Simulation summary

1. SrCaMg2Cu4 in P4/mmm, 1 + 1 superlattice: PET-OMat-S (machine-learned potential) ΔEf -0.03 eV per atom
2. RbCuC2 in P4/mmm: RPA@r2SCAN ΔEf 0.20 eV per atom
3. Sr₂CuBi in Fm3̄m: HSE06 ΔEf -0.57 eV per atom
4. ordered In₀.₅Ga₀.₅P₀.₅Sb₀.₅ in P222₁: r2SCAN volume 27.2 Å³/atom
5. CaTlSCl, sheet, two layers, parallel, Tl over Cl: HSE12s (remark: doubtful) E_vac − E_VBM 7.63 eV
6. Zr₈FeNiCo₂ in P422, (1,1) superlattice: LDA (remark: doubtful: it includes the strain energy of another functional's geometry) ΔEf -0.25 eV per atom
7. B2 VRu in Pm3̄m: r2SCAN mass density 9.442 g/cm³, average nearest-neighbor distance ⟨dNN⟩ 2.590 Å, unit-cell parameter a 2.990 Å, mean Ru–neighbor distance (12 nearest neighbors) 2.723 Å [experiment: a = 2.99 Å (diffraction)]
8. cubic antiperovskite Ca₃GeO: PBEsol ΔEf -1.61 eV per atom
9. Ba₂LiCuAs₂ in Amm2, (2,2) superlattice: r2SCAN ΔEf -0.95 eV per atom
10. SrMgCoGa₂ in P4/mmm: PBEsol vt (polycrystal) 2.692 km s⁻¹, Debye temperature from elastic wave velocities 327.1 K
11. MgGeSbAs in I212121, 1 + 1 superlattice: PET-MAD-S 1.6 (machine-learned potential) ΔEf -0.21 eV per atom
12. LiCuAl2S4 in I-4: r2SCAN volume 18.9 Å³/atom
13. ordered Sc₂Sn₀.₅Ge₀.₅S in P2/c, (2,2) superlattice: SCAN+rVV10 DOS within ~0.4 eV of EF 0.525 states/eV per atom
14. TaMoN in P4/nmm: mBEEF DOS within ~0.4 eV of EF 0.276 states/eV per atom
15. Ni₃GeTe₂, 2D sheet: r2SCAN+D3(BJ) ΔEf -0.18 eV per atom
16. CuAgIn₂Te₄ in Pm, (1,1) superlattice: r2SCAN ΔEf -0.31 eV per atom
17. AuMnS₂ in P2/c: PBEsol+DMFT largest long-lived d-shell local moment in the paramagnetic state 2.130 μB, maximum short-time (τ = 0) d-shell moment 2.603 μB
18. AlGaTeSSe in Cc, 1 + 1 superlattice: HSE06 calculated energy band gap 2.65 eV
19. ordered Ba₀.₅Ca₀.₅Se₀.₂₅S₀.₂₅Te₀.₅ in P1̄, (2,2) superlattice: LDA (remark: doubtful: it includes the strain energy of another functional's geometry) ΔEf -2.02 eV per atom
20. AuSn2 in Fm-3m: HSE06 DOS within ~0.4 eV of EF 0.420 states/eV per atom
21. MgYCuAsP in P3m1, (2,2) superlattice: PBEsol νH 0.264, vL (polycrystal) 5.385 km s⁻¹, vt (polycrystal) 3.052 km s⁻¹, Debye temperature from elastic wave velocities 377.2 K
22. Cs₂MnCdBr₆ in P3̄m1, (1,1) superlattice: DD-r2SCANH net magnetization 0.50 μ_B/atom
23. CoCuF₄ in Cmmm, (1,1) superlattice: HSE06 net magnetization 0.67 μ_B/atom
24. YCu₃As₂ in P3̄m1: LDA volume 15.3 Å³/atom